Simulation summary

r2SCAN+SOC gives neutral antisite cadmium on the indium sublattice (Cd_{In}) in tetragonal CdIn₂SiAs₄ in I4̄2m (32-atom cell, from the pure elements) (remark: doubtful: it includes the strain energy of another functional's geometry) a defect formation energy of 0.99 eV.
DFT (PBEsol) gives a (110)-oriented surface of tetragonal Ta₅W in P4/mmm (9.2 Å film) (remark: doubtful) a density of states within about 0.2 eV of the Fermi level of 1.010 states/eV per atom.
WC gives a (001)-oriented surface of triclinic Au₃Ag₂In₂ in P1̄ (19.8 Å film) a work function of 3.96 eV.
DFT (r2SCAN) gives the neutral nitrogen vacancy (V_{N}) in tetragonal Sr₄Au₂N in I4/mmm (35-atom cell) a density of states within about 0.4 eV of the Fermi level of 0.471 states/eV per atom.
HSE06@PBE gives the (11-20) surface of wurtzite GaP in P63mc (3.8 Å film) a computed smallest direct gap of 2.808 eV. Experimentally, GaP (P63mc) has a band gap of 2.19 eV (nanostructure, film, 10 K, photoluminescence excitation).
HSE06+D3 gives a two-dimensional structure of monoclinic HfPt₃Se₈ in C2/m (1 layer) a computed band gap of 1.36 eV.
SevenNet-0 (machine-learned potential) gives monoclinic TiPd₂ in C2/m a volume of 15.5 Å³/atom.
PET-OMat-S (machine-learned potential) gives a (100)-oriented surface of monoclinic Ti₂Te₃ in C2/m (6.0 Å film) a surface energy of 0.04 J/m2.
DFT (PBEsol) gives hexagonal Mg₁₅Y in P6̄m2 a density of states within about 0.4 eV of the Fermi level of 0.495 states/eV per atom.
optB86b-vdW gives a (010)-oriented surface of orthorhombic BeGeN₂ in Pna2₁ (14.8 Å film) an electron affinity of 3.50 eV.
hybrid DFT (HSE06) gives tetragonal ordered Ga₀.₂Al₀.₈N in I4̄ a volume of 10.6 Å³/atom.
HISS gives a (100) surface slab of YPd₂Au₈ (about 7 Å thick (on the ordered crystal's own axes), with Cu for the outermost Au) (remark: doubtful) a work function of 4.68 eV.
r2SCAN+D3(BJ)-ATM gives neutral antisite germanium on the beryllium sublattice (Ge_{Be}) in tetragonal BeHgGeSe₄ in I4̄ (35-atom cell, from the pure elements) (remark: doubtful: it includes the strain energy of another functional's geometry) a defect formation energy of 2.28 eV.
DFT (PBEsol) gives zirconium incorporated on the strontium sublattice (Zr_{Sr}) (4-fold site) in tetragonal Sr₃Mg₂ in P4/mbm (1 in 18) a density of states within about 0.4 eV of the Fermi level of 1.123 states/eV per atom.
DFT (PBEsol) predicts that a (110)-oriented surface of tetragonal Sc₂InAlN₄ in P4mm (6.7 Å film) has a surface energy of 1.02 J/m2.
SevenNet-0 (machine-learned potential) gives Mo4Cr5 in I4/mmm a bulk modulus of 237 GPa.